Simulation summary

formula	case	method	calculated band gap [eV]	expt.
cubic perovskite cesium magnesium chloride	at 4 GPa	TASK	7.35	CsMgCl3 (P63/mmc) at ambient pressure: band gap 8.5 eV